DFT results

## HfSnO4 (Cmmm), -1.5% equibiaxial strain in (001)
PBEsol results
remark: without LO-TO splitting
highest zone-center phonon: 788 cm-1

## tetragonal yttrium oxychloride (P4/nmm), under +3.38% shear between [001] and [100]
r2SCAN results
remark: without LO-TO splitting
highest zone-center phonon: 525 cm-1

## K2NiO2 (I4/mmm)
PBEsol results
remark: without LO-TO splitting
highest zone-center phonon: 830 cm-1

## tin dioxide (P3221), in the unit cell of TiO2
PBE results
remark: without LO-TO splitting
highest zone-center phonon: 768 cm-1
measured: unstrained SnO2 (rutile, P42/mnm): highest zone-centre phonon 777 cm⁻¹ (single crystal, B2g mode)

## ordered CdS0.2Se0.8 (R3m)
Stillinger-Weber (force field) results
remark: without LO-TO splitting
highest zone-center phonon: 358 cm-1

## 2H-tungsten diselenide, +1% equibiaxial strain in (0001)
LDA results
remark: without LO-TO splitting
highest zone-center phonon: 307 cm-1
measured: unstrained WSe2 (P63/mmc): highest zone-centre phonon 310 cm⁻¹ (resonant Raman scattering)

## 4H diamond (C) (P63/mmc)
PBEsol results
remark: without LO-TO splitting
highest zone-center phonon: 1316 cm-1
measured: C (diamond, Fd-3m): highest zone-centre phonon 1331 cm⁻¹ (Raman)

## alpha-lead(II) oxide (P4/nmm)
PBE+D3(BJ) results
remark: without LO-TO splitting
highest zone-center phonon: 396 cm-1

## PbZnTe2 (P-6m2)
PET-OMat-S+D3(BJ) (machine-learned potential) results
remark: without LO-TO splitting
highest zone-center phonon: 206 cm-1

## CdI2-type MgBr2 (P-3m1), +0.5% biaxial strain in the (0001) plane
PBE+D3(BJ) results
remark: without LO-TO splitting
highest zone-center phonon: 299 cm-1

## rubidium tetrachloropalladate (P4/mmm)
r2SCAN results
remark: without LO-TO splitting
highest zone-center phonon: 318 cm-1

## CsScCl4 (P42/nmc)
PET-MAD-S 1.6 (machine-learned potential) results
remark: without LO-TO splitting
highest zone-center phonon: 427 cm-1

## Cs2LiSbI6 (Fm-3m), +1.5% equibiaxial strain in (001), other strain components zero
PBEsol results
remark: without LO-TO splitting
highest zone-center phonon: 207 cm-1

## ordered Sn0.25Si0.75 (P3m1), uniaxial ε_[11-20] = +1.6%, ε_⊥ = 0
GFN1-xTB (tight binding) results
remark: without LO-TO splitting
highest zone-center phonon: 439 cm-1

## ordered Si0.625Ge0.375 (P-43m), at 1.5 gigapascals
r2SCAN results
remark: without LO-TO splitting
highest zone-center phonon: 483 cm-1

## PdNiGe (P63/mmc)
SevenNet-l3i5 (machine-learned potential) results
remark: without LO-TO splitting
highest zone-center phonon: 255 cm-1